Calculated properties

At the GFN1-xTB (tight binding) level, CaF2-type nickel disilicide (under biaxial strain of +3% in the (110) plane) shows a volume of 15.3 Å³/atom. In the lab, unstrained NiSi2 (Fm-3m) shows a volume of 13.17 Å³/atom (diffraction).